Calculated properties

gallium phosphide; GFN1-xTB (tight binding); incompressibility: 69 GPa [measured: bulk modulus = 88.7 GPa]
Bi1 Cr2 O6 Sr1 in R3, no. 146; r²SCAN; total magnetic moment per atom: 0.50 μ_B/atom